Task: estimate the r2SCAN meta-GGA result for tetragonal SrAu2Ga2 [P4/nmm] (at 1 GPa).
Answer: V/N 21 Å3/atom

Task: estimate the r2SCAN meta-GGA result for tetragonal Cs4RbAuO2Te [P4/mmm].
Answer: bulk modulus B0 20 GPa

Q: What does r2SCAN meta-GGA give for hexagonal FeNi5 [P-62m]?
A: The average DOS within approximately ±0.2 eV of the Fermi level is 0.910 states/eV per atom, the spin polarization around the Fermi energy is -68.65 % and the maximum local spin moment is 3.046 μ_B.

Task: estimate the HSE06 hybrid DFT result for trigonal ytterbium oxysulfide [P-3m1] (remark: doubtful: two programs disagree under PBEsol; 4f levels left out).
Answer: calculated band-gap energy 4.2 eV

Task: estimate the HSE06 hybrid DFT result for tetragonal Rh8Ge [I4/mmm] (-3% biaxial strain in the (110) plane).
Answer: average DOS within approximately ±0.2 eV of the Fermi level 0.942 states/eV per atom

Task: estimate the HSE06+D3(BJ) result for rhombohedral Sr3Bi2Se4Te2 [R-3m].
Answer: calculated smallest valence-to-conduction band gap at the same k-point 1.073 eV, harmonic mean of the directional hole effective masses 0.541 m_0, shear modulus (VRH average) 28.65 GPa, aggregate Young's modulus Y (VRH) 71.10 GPa, elastic stiffness coefficient c11 87.97 GPa and elastic stiffness coefficient c12 22.53 GPa

Task: estimate the TM result for TiNiCuAl [P-3m1].
Answer: average DOS within approximately ±0.2 eV of the Fermi level 0.524 states/eV per atom

Task: estimate the r2SCAN meta-GGA result for cubic indium(I) fluoride [Fm-3m].
Answer: density 5.401 g cm⁻³, average distance from each atom to its closest neighbor 2.740 angstrom, a 5.480 angstrom and average distance from the In site to its 6 nearest neighbors 2.740 angstrom

Q: What does HSE06 hybrid DFT give for NdIrAs [I41md] (on the lattice of NdIrP)?
A: The calculated band-gap energy is 0.0 eV.

Task: estimate the DFT (PBEsol) result for orthorhombic zirconium pentatelluride [Cmcm] (remark: doubtful: it includes the strain energy of another functional's geometry).
Answer: heat of formation -0.5 eV atom⁻¹

Q: What does DFT (PBEsol) give for TiW4 [I4/m]?
A: The V/N is 16 Å3/atom.

Task: estimate the PBEsol+SOC result for tetragonal CrV2ZnN [P4/mmm] (remark: doubtful).
Answer: maximum local spin moment 0.422 μ_B

Task: estimate the PET-OMat-S (machine-learned potential) result for Ga4NP2Sb [P3m1].
Answer: bulk modulus B0 67 GPa

Task: estimate the DFT (PBEsol) result for rhombohedral PbCoC2O6 [R-3m].
Answer: average DOS within approximately ±0.2 eV of the Fermi level 0.477 states/eV per atom, spin polarization around the Fermi energy -100 % and maximum local spin moment 2.481 μ_B

Task: estimate the r2SCAN meta-GGA result for tetragonal Ba4Ti3O10 [I4/mmm].
Answer: heat of formation -3.4 eV atom⁻¹

Q: What does DFT (PBEsol) give for monoclinic NaCd2InS4 [Cm] (on the lattice of AgCd2InS4)?
A: The calculated band-gap energy is 1.3 eV.

Task: estimate the PET-MAD-S 1.6 (machine-learned potential) result for hexagonal BaCaNH [P63mc].
Answer: heat of formation -0.6 eV atom⁻¹

Task: estimate the GW (G0W0@r2SCAN) result for hexagonal hafnium(IV) sulfide [P-6m2].
Answer: calculated smallest valence-to-conduction band gap at the same k-point 2.013 eV and median of the optical transition energies 6.643 eV

Q: What does HSE06 hybrid DFT give for trigonal In3Y4BN8 [P3m1] (at 5 GPa)?
A: The change in cell volume is -3.539 %.

Task: estimate the MACE-MPA-0 (machine-learned potential) result for cubic Fe6PtPd [Fm-3m] (+1% uniaxial strain along [001]).
Answer: V/N 13 Å3/atom

Task: estimate the r2SCAN meta-GGA result for tetragonal Fe4PtMn4 [I4/mmm].
Answer: a 8.084 angstrom, unit-cell parameter c 3.847 angstrom, density 8.430 g cm⁻³ and average distance from each atom to its closest neighbor 2.624 angstrom

Q: What does r2SCAN meta-GGA give for tetragonal Ta4Ru2NiPdSn4 [I-4]?
A: The harmonic mean of the directional hole effective masses is 0.549 m_0.

Q: What does r2SCAN meta-GGA give for cubic RbTlRuF6 [F-43m]?
A: The spin polarization around the Fermi energy is -100 % and the maximum local spin moment is 1.548 μ_B.

Q: What does HSE06 hybrid DFT give for orthorhombic ZrGeTe4 [Cmc21] (at 1.5 GPa)?
A: The calculated band-gap energy is 0.6 eV.
In the lab, ZrGeTe4 (Cmc21) shows an optical gap of 0.5 eV (roughly, an indirect gap, at room temperature, from a Tauc plot, on bulk flakes).

Q: What does DFT (PBEsol) give for monoclinic Co2CuPtTi2Si6 [Pm] (on the lattice of Co2CuPtNi2Si6)?
A: The average DOS within approximately ±0.4 eV of the Fermi level is 0.443 states/eV per atom.

Q: What does MS-B86bl give for trigonal SbGa3N2P2 [P3m1] (on the lattice of SbAl3N2P2)?
A: The average DOS within approximately ±0.2 eV of the Fermi level is 0.187 states/eV per atom.

Task: estimate the mBEEF result for orthorhombic germanium(II) selenide [Pmma] (remark: doubtful: it includes the strain energy of another functional's geometry).
Answer: heat of formation -0.2 eV atom⁻¹
When GeSe (Pnma) is measured, the formation enthalpy is -50.3 kJ/mol (298.15 K).

Q: What does DFT (PBEsol) give for orthorhombic NbWCr4 [Pmma]?
A: The heat of formation is 0.0 eV atom⁻¹.

Q: What does r2SCAN meta-GGA give for tetragonal indium monobismuthide [P4/mmm] (at 4 GPa)?
A: The V/N is 28 Å3/atom.
Experiment gives InBi (P4/nmm) at ambient pressure a volume of 29.88 Å³/atom (diffraction).

Task: estimate the DFT (PBEsol) result for Ti2Mn2Ir2GaSi [C222] (spins parallel).
Answer: average DOS within approximately ±0.4 eV of the Fermi level 0.742 states/eV per atom, spin polarization around the Fermi energy -36.73 % and maximum local spin moment 0.410 μ_B

Q: What does DFT (PBEsol) give for orthorhombic thallium lead triiodide [Cmcm] (+3.6% biaxial strain in the (001) plane)?
A: The electron effective mass m* is 0.37 m_0.

Q: What does HSE06 hybrid DFT give for tetragonal ordered Sn0.2Si0.8 [I-4m2]?
A: The calculated band-gap energy is 0.8 eV.